GeSi5 (space group I-4m2), -0.5% biaxial strain in the (110) plane | Tersoff (force field) | atomic volume 20.3 Å3/atom
SnGeSi3 (space group R3m), -1% biaxial strain in the (0001) plane | PBEsol | atomic volume 22.8 Å3/atom
CoNiSi2 (space group P21), -3.6% uniaxial strain along [100] | PBEsol | atomic volume 10.7 Å3/atom
wurtzite MgTe (space group P63mc), +0.8% biaxial strain in the (11-20) plane | r2SCAN+rVV10 | atomic volume 33.7 Å3/atom; vs measured: unstrained MgTe (P63mc): volume = 32.42 Å³/atom (diffraction)
Mg3S2Se (space group P-6m2) | PBEsol | atomic volume 18.6 Å3/atom
rock-salt CdTe (space group Fm-3m) | PET-OMAD-S (machine-learned potential) | atomic volume 26.9 Å3/atom; vs measured: CdTe (F-43m): volume = 34.01 Å³/atom (diffraction)
NiSiAs (space group F-43m) | PBE | atomic volume 15.5 Å3/atom
HgCdSSe (space group Pmm2) | PET-OMat-S (machine-learned potential) | atomic volume 28.4 Å3/atom